Calculated properties

1. orthorhombic CdIn2Se2Te2 [Ama2, orthorhombic]: PBE total-energy difference E − E(ordered C2) 15.85 meV per atom
2. orthorhombic HfWO5 [Pmm2, orthorhombic]: r2SCAN distance from O to its farthest first-shell neighbor 2.119 Å
3. AgBiNb2O7 [I-4m2], at 2.5 GPa: r²SCAN+rVV10 calculated smallest direct gap 1.399 eV
4. LaAlTa2O8 [C2], +2% biaxial strain in the (100) plane, other dimensions held: r2SCAN calculated smallest direct gap 3.979 eV
5. scheelite-type strontium tungsten oxide, pressure: 2.5 GPa: rev-vdW-DF2 cell volume per atom 14.4 Å³/atom
6. fcc rhenium: PET-OMAD-S (machine-learned potential) Voigt–Reuss–Hill shear modulus 146.7 GPa, E_VRH 388.4 GPa, second-order elastic constant C11 532.2 GPa, second-order elastic constant C12 285.3 GPa, second-order elastic constant C44 164.6 GPa, ν_VRH 0.324 [lab value: Re (hcp, P63/mmc): shear modulus = 181 GPa, Young's modulus = 460 GPa (293 K, in tension), Poisson's ratio = 0.26]
7. orthorhombic SrTiO3 (strontium titanium trioxide) [Amm2, orthorhombic], at the lattice parameters of BaTiO3: PBE nearest-neighbor distance averaged over all atoms 2.032 Å, average of the 12 shortest interatomic distances from the Sr site 2.895 Å
8. monoclinic ordered Sc0.8In0.2N [C2/m, monoclinic]: WC direction-averaged hole mass mh (harmonic mean) 0.490 mₑ
9. trigonal HgTe (mercury(II) telluride) [P3221, trigonal], pressure: 0.5 GPa: WC cell volume per atom 29.5 Å³/atom [lab value: HgTe (F-43m) at ambient pressure: volume = 33.85 Å³/atom (diffraction)]
10. tetragonal TaZrC2 [P4/mmm, tetragonal]: PBEsol density of states within about 0.2 eV of the Fermi energy 0.285 states/eV per atom, mean magnitude of the group velocity on the Fermi surface 7.519 10⁵ m/s
11. 4H-SiC [P63mc], +0.5% biaxial strain in the (0001) plane: SCAN CBM effective mass 0.35 mₑ [lab value: unstrained SiC (4H, P63mc): electron mass = 0.36 m_e (conductivity)]
12. monoclinic IrCoNi2Si4 [Pm, monoclinic], -3% (001) biaxial strain: MACE-MPA-0 (machine-learned potential) strain energy 21.21 meV per atom, average of the two in-plane principal stresses (tension taken as positive) -9.314 GPa
13. layered LiMoO2 [R-3m, rhombohedral]: PBE cell volume per atom 9.2 Å³/atom
14. monoclinic YScIn2N4 [Cm, monoclinic], applied [001]–[010] shear of +1.5%: HSE06 calculated smallest direct gap 2.307 eV
15. tetragonal YSc2InN4 [I-4m2, tetragonal]: WC CBM effective mass 0.29 mₑ
16. rhombohedral MoSn3S8 [R-3m, rhombohedral]: PBE density of states within about 0.4 eV of the Fermi energy 0.477 states/eV per atom
17. rhombohedral NiCuAl2 [R3m, rhombohedral]: PET-OMat-S (machine-learned potential) enthalpy of formation -0.12 eV per atom
18. monoclinic MnPSe3 (manganese selenophosphate) [C2/m, monoclinic], at the lattice parameters of MnPS3: r2SCAN calculated band gap 0.70 eV [lab value: unstrained MnPSe3 (rhombohedral van der Waals layered, R-3): band gap = 2.27 eV (optical absorption)]
19. tetragonal Mg5Cd2O7 [I4/mmm, tetragonal], +3% (001) biaxial strain: PBE direction-averaged hole mass mh (harmonic mean) 0.762 mₑ, strain energy 12.78 meV per atom, average of the two in-plane principal stresses (tension taken as positive) 5.914 GPa
20. monoclinic Ga5AlAs6 [Pm, monoclinic]: PBEsol mass per unit volume 5.019 g/cc, nearest-neighbor distance averaged over all atoms 2.452 Å, lattice constant a 6.939 Å, b-axis length 4.010 Å, c 9.813 Å, conventional-cell β 90.03 degrees
21. Ga3AlP2As2 [P3m1]: PET-OMat-S (machine-learned potential) cell volume per atom 22.3 Å³/atom
22. BiSb3SeTe5 [R3m], +1.5% uniaxial strain along [1-100]: PBE+D3(BJ) mean ε_trans -0.503 %
23. rhombohedral ordered HgS0.5Se0.5 [R-3m, rhombohedral]: PBE (remark: doubtful: it includes the strain energy of another functional's geometry) energy per atom referenced to the Amm2 structure -68.28 meV per atom
24. orthorhombic ordered Hf0.5Zr0.5O2 [Pmmn, orthorhombic], pressure: 1.5 GPa: PBEsol cell volume per atom 10.9 Å³/atom